DFT results

We ran r²SCAN on the (100) surface of BaSn2Ge2 (space group I4/mmm) (4.9 Å film) and found that its calculated energy band gap is 0.00 eV. When Ce1 Ni1 Zn1 (space group P-62m, No. 189) is calculated with HSE, the calculated energy band gap is 0.00 eV. When Ru2NiCu (space group P4/mmm) is calculated with r2SCAN+rVV10, the calculated energy band gap is 0.00 eV. When ε-Cu3Sn (space group Pmmn, No. 59) is calculated with HSEsol, the calculated energy band gap is 0.00 eV. As measured, Cu3Sn (Cmcm) has a band gap of 0 eV (metallic, no gap). When the (010) surface of LaY2RhPd2Sn3 (space group Amm2) (6.5 Å film) is calculated with HSE, the calculated energy band gap is 0.00 eV. When the (001) surface of Mo2C (space group Pnnm) (10.5 Å film) is calculated with HSE, the calculated energy band gap is 0.00 eV. As measured, bulk MoC0.5 (alloy, β, hexagonal, P63/mmc) has a band gap of 0 eV (a metal, no gap). When a (11-20) slab of C2 Sc1 Se2 Y3 (space group P3m1, No. 156) (9.1 Å thin film) is calculated with HSE, the calculated energy band gap is 0.90 eV. When Au2 Cu1 Sn4 (space group C2/m, No. 12) is calculated with rev-vdW-DF2, the calculated energy band gap is 0.00 eV. We ran HSE12s on In1 Pd2 (space group Pnma, No. 62) and found that its calculated energy band gap is 0.00 eV. When a (100) slab of Al2 Ba1 Sn2 (space group P4/nmm, No. 129) (5.1 Å thin film) is calculated with HSE, the calculated energy band gap is 0.00 eV. We ran HISS on a 2D sheet of Re2 S1 Se3 (space group P-1, No. 2) (3 monolayers) and found that its calculated energy band gap is 2.00 eV. We ran HISS on a (100) slab of As1 Cu2 Ni1 S4 (space group I-42m, No. 121) (5.2 Å thin film) and found that its calculated energy band gap is 0.00 eV.